When CoCs<sub>3</sub>S<sub>3</sub> in C2/c is calculated with DFT-r2SCAN, the volume is 36.8 Å³ per atom. When C<sub>2</sub>K<sub>6</sub>O<sub>8</sub> in C2 (nonmagnetic calculation) is calculated with DFT-r2SCAN, the volume is 17.3 Å³ per atom. When BaGe<sub>2</sub>Se<sub>6</sub>Zn in P3<sub>1</sub> (nonmagnetic calculation) is calculated with HSEsol, the volume is 26.2 Å³ per atom. When TmCrO3 in Pnma is calculated with DFT-PBE, the volume is 10.8 Å³ per atom. When CoLi<sub>2</sub>O<sub>3</sub> in P2<sub>1</sub>/m is calculated with r2SCAN+U, the volume is 8.0 Å³ per atom. When Na3P2S6Cl in P1 is calculated with r2SCAN+rVV10, the volume is 24.0 Å³ per atom. When MgO<sub>9</sub>V<sub>8</sub> in P-1 is calculated with DFT-r2SCAN, the volume is 9.7 Å³ per atom. When KRhZn<sub>4</sub> in P4/mmm is calculated with DFT-r2SCAN, the volume is 23.2 Å³ per atom. We ran DFT-r2SCAN on BaCdLi<sub>3</sub> in Cm and found that its volume is 28.6 Å³ per atom. When B<sub>2</sub>IrOs in Pmm2 is calculated with DFT-r2SCAN, the volume is 10.5 Å³ per atom. We ran DFT-r2SCAN on FeGeHMn<sub>2</sub>O<sub>8</sub> in Pm and found that its volume is 8.9 Å³ per atom. We ran DFT-PBE on MnO<sub>2</sub> in C2/m and found that its volume is 9.5 Å³ per atom. In the lab, MnO2 (P42/mnm) shows a volume of 9.24 Å³/atom (diffraction). We ran DFT-HSE06 on antiperovskite Ba<sub>3</sub>OSn and found that its volume is 32.6 Å³ per atom. As measured, it has a volume of 32.34 Å³/atom (diffraction). When Cr<sub>3</sub>Cs<sub>2</sub>S<sub>4</sub> in Fmm2 is calculated with DFT-PBE, the volume is 27.6 Å³ per atom. We ran DFT-r2SCAN on Li<sub>2</sub>Mn<sub>2</sub>O<sub>3</sub> in I4/mmm and found that its volume is 9.4 Å³ per atom. When F<sub>8</sub>HfSn in C2/c is calculated with r2SCAN+rVV10, the volume is 12.8 Å³ per atom. When LiSiBO4 in I-4 is calculated with r2SCAN+D4, the volume is 9.3 Å³ per atom. When it is measured, the volume is 9.29 Å³/atom (diffraction). When W2TeCl5 in C2/m is calculated with r2SCAN+rVV10, the volume is 25.6 Å³ per atom. When Cu<sub>9</sub>K<sub>2</sub>S<sub>8</sub> in Pmm2 (nonmagnetic calculation) is calculated with DFT-r2SCAN, the volume is 17.8 Å³ per atom. When F<sub>4</sub>NpO<sub>2</sub>U in Pmc2<sub>1</sub> is calculated with r2SCAN+rVV10, the volume is 12.0 Å³ per atom. When GdI<sub>6</sub>Y in R3 is calculated with r2SCAN+rVV10, the volume is 42.6 Å³ per atom. When BeLi<sub>2</sub>O<sub>2</sub> in C2/c is calculated with DFT-r2SCAN, the volume is 7.7 Å³ per atom. We ran DFT-r2SCAN on Ga<sub>2</sub>KTe<sub>2</sub>Zr<sub>2</sub> in I4/mmm and found that its volume is 24.9 Å³ per atom. We ran r2SCAN+U on AlWF6 in P-1 and found that its volume is 12.4 Å³ per atom. When PdTl in P63/mmc is calculated with DFT-r2SCAN, the volume is 21.6 Å³ per atom. When C<sub>2</sub>PtU<sub>2</sub> in I4/mmm is calculated with DFT-r2SCAN, the volume is 15.9 Å³ per atom. When F<sub>6</sub>GaIn<sub>2</sub>Na in Fm-3m is calculated with DFT-r2SCAN, the volume is 14.8 Å³ per atom. When Cr<sub>2</sub>K<sub>2</sub>MnTe<sub>5</sub> in P3m1 is calculated with r2SCAN+rVV10, the volume is 29.5 Å³ per atom. When AcAuSn in F-43m is calculated with r2SCAN+rVV10, the volume is 30.2 Å³ per atom. When Na<sub>2</sub>O<sub>4</sub>Ru in Fd-3m is calculated with DFT-r2SCAN, the volume is 13.2 Å³ per atom. Experimentally, Na2O4Ru (P21/c) has a volume of 12.79 Å³/atom (diffraction). When CF<sub>2</sub>Sc<sub>2</sub> in Cmce is calculated with r2SCAN+rVV10, the volume is 13.0 Å³ per atom. When Ni2TaTe2 in Pnma is calculated with DFT-PBE, the volume is 22.0 Å³ per atom. Experimentally, Ni2TaTe2 (Pnma) has a volume of 19.68 Å³/atom (diffraction).